Calculated properties

According to PBEsol, orthorhombic NiCu (space group Fdd2, #43) (remark: doubtful) has a density of states within about 0.4 eV of the Fermi level of 0.992 states/eV per atom and a spin polarisation near the Fermi level of -22.09 %.

According to PBEsol, monoclinic Na4AuBiS4 (space group C2/m, #12) (-3.6% uniaxial strain along [010], other dimensions held) has a mean distance to the nearest neighbour of 2.627 Å, a shortest distance from Bi to its first shell of neighbours of 2.744 Å and a longest distance from Bi to its first shell of neighbours of 2.744 Å.

At the PBEsol level, orthorhombic KYHf2Se6 (space group Amm2, #38) (on the lattice of KYHf2S6) shows a mean distance to the nearest neighbour of 2.597 Å and a mean distance from the Se site to its first shell of neighbours of 2.647 Å.

According to HSEsol, pyrochlore lanthanum dititanate (space group Fd-3m, #227) (+3% biaxial strain in the (110) plane) has a calculated smallest direct gap of 4.161 eV. In experiments on unstrained La2Ti2O7 (P21), the optical gap is 4.0 eV.

At the MACE-MPA-0 (machine-learned potential) level, β-lithium antimonide (+2.4% biaxial strain in the (111) plane) shows a volume of 18 Å³ per atom. Experiment gives unstrained Li3Sb (Fm-3m) a volume of 17.64 Å³/atom (diffraction).

At the r²SCAN level, tetragonal ordered Hf0.25Ti0.75O2 (space group P-42m, #111) shows a lowest optical phonon at the zone centre (negative if imaginary) of -169.4 cm⁻¹, a mean electronic relative permittivity of 6.407, a long-wavelength refractive index (mean over directions) of 2.531 and a birefringence (extraordinary less ordinary index) of -0.310.

At the MACE-MPA-0 (machine-learned potential) level, B2 ZrRu (space group Pm-3m) shows a shear modulus (Hill average) of 73.69 GPa, a Young's modulus (Hill average) of 195.9 GPa, an elastic constant C11 of 334.7 GPa, an elastic constant C12 of 118.9 GPa, an elastic constant C44 of 56.85 GPa and a Poisson's ratio (Hill average) of 0.329.

According to PBE, trigonal Cd3S2Se (space group P3m1, #156) has a hole mass (harmonic mean over directions) of 0.314 m_e.

According to PET-OMat-S (machine-learned potential), monoclinic HfTi5C3N3 (space group Pm, #6) has a volume of 10 Å³ per atom.

According to r²SCAN, orthorhombic Si8CGe7 (space group Amm2, #38) has a volume of 20 Å³ per atom.

At the PBEsol level, tetragonal NbFeCo3Cu3 (space group P-4m2, #115) (-1.2% uniaxial strain along [001]) shows a mean transverse strain of 0.458 %.

According to LDA, tetragonal YSc2InN4 (space group I4/mmm, #139) (-2.4% uniaxial strain along [110]) has an electron effective mass of 0.27 electron masses.

According to PBE+D3, rhombohedral Sb (space group R-3m) (remark: doubtful) has a density of states within about 0.4 eV of the Fermi level of 0.158 states/eV per atom.

At the PBE0 level, LiAgSe (space group P4/nmm) shows a calculated band gap of 1.7 eV.

At the HSE06@PBE level, tetragonal GeSn2N4 (space group I-42d, #122) (at 16 GPa) shows a calculated band gap of 2.5 eV.

According to PBEsol, a sheet of Sn2SeTe (+1% biaxial strain in its plane) has a calculated smallest direct gap of 0.586 eV.

At the PBE+rVV10L level, trigonal ordered WSe1.5Te0.5 (space group P3m1, #156) shows a volume of 22 Å³ per atom.

According to optB88-vdW, rhombohedral Ti3FeSi4 (space group R3, #146) (remark: doubtful: it includes the strain energy of another functional's geometry) has a formation energy of -0.4 eV per atom.

According to LDA, orthorhombic Hf2ZrNbO8 (space group Amm2, #38) has a volume of 11 Å³ per atom.

At the vdW-DF-cx level, orthorhombic magnesium germanium nitride (+3% biaxial strain in the (001) plane, other dimensions held) shows a hole mass (harmonic mean over directions) of 0.518 m_e.

According to HSE06@PBE, HfO2 (space group Pca21) has a calculated band gap of 6.3 eV. Experiment gives HfO2 (amorphous) a band gap of 5.7 eV (electron energy loss spectroscopy).

According to HSE06, Ga2Al3P5 (space group R3m) has a calculated band gap of 2.2 eV.

At the PET-OMat-S (machine-learned potential) level, orthorhombic ordered Ta0.5Nb0.5MoP2 (space group Pmm2, #25) shows a lowest optical phonon at the zone centre (negative if imaginary) of 80.51 cm⁻¹.

At the PBEsol level, monoclinic ordered Hf0.125Ti0.875Si0.875Ge0.125 (space group Pm, #6) (+4.5% biaxial strain in the (001) plane, other dimensions held) shows a density of states within about 0.4 eV of the Fermi level of 0.467 states/eV per atom, an energy relative to the unstrained cell of 61.32 meV/atom and a mean in-plane stress, positive in tension of 13.22 GPa.

At the PET-OMAD-S (machine-learned potential) level, tetragonal Hf2CuZnSi4 (space group P-4m2, #115) shows a lowest optical phonon at the zone centre (negative if imaginary) of 99.27 cm⁻¹.

According to r2SCAN0, trigonal TiSiC2 (space group P3m1, #156) (on the lattice of HfSiC2) has a calculated smallest direct gap of 3.144 eV.

According to PBE+D3, trigonal InGa2N2Sb (space group P3m1, #156) has a density of states within about 0.2 eV of the Fermi level of 0.232 states/eV per atom.

According to r²SCAN, Zr6CN3 (space group R3) has a volume of 15 Å³ per atom.

At the PBEsol level, rhombohedral ordered Hf0.5Ti0.5O (space group R-3m, #166) (at 10 GPa) shows a lattice constant a of 2.855 Å, a lattice constant c of 17.08 Å, a density of 10.68 g/cm³, a mean distance to the nearest neighbour of 2.146 Å, a shortest distance from Ti to its first shell of neighbours of 2.112 Å and a longest distance from Ti to its first shell of neighbours of 2.112 Å.

According to PBE, rhombohedral BaTiO3 (space group R3m) (at 15 GPa) has a lowest optical phonon at the zone centre (negative if imaginary) of 60.53 cm⁻¹, a mean electronic relative permittivity of 6.574, a long-wavelength refractive index (mean over directions) of 2.564 and a birefringence (extraordinary less ordinary index) of -0.010. In the lab, BaTiO3 (P4mm) at ambient pressure shows an electronic permittivity of 5.76 (approximate, square of visible refractive index 2.4), a refractive index of 2.365 (at 546 nm) and a size of the birefringence of 0.07 (single crystal).

At the PBE level, IrPtGeSi (space group Pm) (+1.2% biaxial strain in the (001) plane) shows a lattice constant a of 5.593 Å, a lattice constant b of 3.678 Å, a lattice constant c of 6.149 Å, a density of 12.81 g/cm³, a mean distance to the nearest neighbour of 2.449 Å and a shortest distance from Si to its first shell of neighbours of 2.405 Å.

At the PET-MAD-S 1.6 (machine-learned potential) level, trigonal Al2Cu (space group P-3m1, #164) (+1% uniaxial strain along [1-100]) shows an energy relative to the unstrained cell of 0.520 meV/atom and a uniaxial stress, positive in tension of 1.145 GPa.